- BaTe4O9 [C2/c]: RPBE formation energy from the elements -1.21 eV/atom
- NaVSi2O6 pyroxene: PBE+D3 bulk modulus B0 114 GPa; vs expt.: bulk modulus 114.7 GPa (single crystal, single-crystal XRD in diamond-anvil cell to 11 GPa)
- half-Heusler LaPdBi: BEEF-vdW computed band-gap energy 0.19 eV; vs expt.: band gap 0.05 eV (polycrystal, Arrhenius slope of high-temperature resistivity)
- spinel CoCr2O4: r²SCAN+U net magnetization 0.43 μB/atom; vs expt.: saturation moment per atom 0.0257 μB (spinel)
- HfAu2 [I4/mmm]: PBE formation energy from the elements -0.57 eV/atom
- scheelite SrWO4: PBE average volume per atom 15.2 Å3/atom
- BiPS4 [Ibca]: r²SCAN computed band-gap energy 1.86 eV
- KF [Fm-3m]: PBE a-axis lattice constant 5.421 Å; vs expt.: a = 5.347 Å (298 K)
- Re2P [Pnma]: rVV10 isotropic shear modulus 176 GPa, Young's modulus (isotropic average) 435 GPa, Poisson's ratio (polycrystalline average) 0.239, elastic stiffness constant C11 596 GPa, elastic stiffness constant C12 184 GPa, elastic stiffness constant C13 172 GPa
- thortveitite-type Mn2P2O7: HSE06+D3 (remark: D3 may have made this false; of the electrons alone, at long wavelengths) index of refraction (n) 1.71, birefringence Δn 0.0257; vs expt.: refractive index 1.695 (at 589 nm)
- Ba2TiO4 [P21/c]: revTPSS a-axis lattice constant 6.134 Å, b-axis lattice constant 7.681 Å, lattice parameter c 11.865 Å, β 117.32 deg
- wurtzite CdS [P63mc]: PBEsol (remark: of the electrons alone, at long wavelengths) index of refraction (n) 2.50, birefringence Δn 0.0159; vs expt.: refractive index 2.506 (greenockite, at 589 nm, anisotropic crystal), size of the birefringence 0.017 (single crystal, at 1400 nm)
- BaZnOS [Cmcm], r2SCAN-optimized structure: CAM-B3LYP computed band-gap energy 6.36 eV; vs expt.: optical gap 3.9 eV (give or take 0.3, at an unstated temperature, by diffuse-reflectance spectroscopy)
- rutile SnO2 [P42/mnm]: vdW-DF-cx formation energy from the elements -1.76 eV/atom; vs expt.: formation enthalpy -138.8 kcal/mol (rutile)
- K2Te [Fm-3m]: PBEsol formation energy from the elements -1.00 eV/atom
- La3LuSe6 [Pnnm]: BLYP average volume per atom 29.3 Å3/atom; vs expt.: volume 26.68 Å³/atom (193 K, diffraction)
- IrSn2 [Fm-3m]: LAK a-axis lattice constant 6.447 Å; vs expt.: a = 6.338 Å (fluorite type)
- beta-pyrochlore CsOs2O6: revPBE formation energy from the elements -1.09 eV/atom
- CsGdZnTe3 [Cmcm]: revPBE+D3 spin magnetic moment of Gd 6.90 μ_B
- zinc-blende BN: r²SCAN bulk modulus B0 392 GPa; vs expt.: bulk modulus 401 GPa (cubic, polycrystal, 298 K)
- CsBa2SnS4Cl [P21/c]: HSE06, corrected for spin-orbit coupling computed minimum direct band gap 3.74 eV
- CdSiP2 chalcopyrite: PBEsol vL 5.83 km s⁻¹, vT 3.17 km s⁻¹, TD 379 K; vs expt.: Debye temperature 282 K (chalcopyrite)
- stibnite Sb2S3 [Pnma]: vdW-DF-cx average volume per atom 23.7 Å3/atom; vs expt.: volume 24.41 Å³/atom (diffraction)
- CoB [Pnma]: PET-OMATPES (a learned potential that was trained on r²SCAN), at its own relaxed structure and not DFT's formation energy from the elements -0.31 eV/atom
- 1T-SnSe2: HSEsol a-axis lattice constant 3.791 Å, lattice parameter c 6.365 Å; vs expt.: a = 3.81, c = 6.14 Å (single crystal)
- beta-AgI: MS2 isotropic shear modulus 5.48 GPa, Young's modulus (isotropic average) 15.5 GPa, Poisson's ratio (polycrystalline average) 0.412, elastic stiffness constant C11 36.8 GPa, elastic stiffness constant C12 26.6 GPa, elastic stiffness constant C13 23.6 GPa; vs expt.: shear modulus 4.4 GPa (β), Young's modulus 12 GPa (β), Poisson's ratio 0.4 (β), C11 29.3 GPa (295 K), C12 21.3 GPa (wurtzite, 298 K), C13 19.6 GPa (wurtzite, 298 K)
- Cu6Sn5 [C2/c]: HSE06 isotropic shear modulus 42.6 GPa, Young's modulus (isotropic average) 109 GPa, Poisson's ratio (polycrystalline average) 0.284, elastic stiffness constant C11 150 GPa, elastic stiffness constant C12 55.1 GPa, elastic stiffness constant C13 50.1 GPa; vs expt.: shear modulus 35.9 GPa (ultrasonic pulse-echo), Young's modulus 112.3 GPa (nanoindentation), Poisson's ratio 0.31 (ultrasonic pulse-echo)
- TmAu3 [Pmmn]: PBEsol formation energy from the elements -0.75 eV/atom
- hydrophilite (CaCl2): vdW-DF2 a-axis lattice constant 6.287 Å, b-axis lattice constant 6.589 Å, lattice parameter c 4.201 Å; vs expt.: a = 6.261, b = 6.429, c = 4.167 Å (298 K, X-ray powder diffraction, on the paper's own axes)
- GaCl3 [C2/m]: r²SCANh average volume per atom 31.1 Å3/atom; vs expt.: volume 29.31 Å³/atom (diffraction)
- rock-salt PbTe [Fm-3m]: optB86b-vdW a-axis lattice constant 6.505 Å; vs expt.: a = 6.46 Å (cubic, 298 K)
- alpha-MnAs [P63/mmc]: LDA (remark: in its own antiferromagnetic order) net magnetization 0.00 μB/atom; vs expt.: saturation moment per atom 1.7 μB (NiAs type)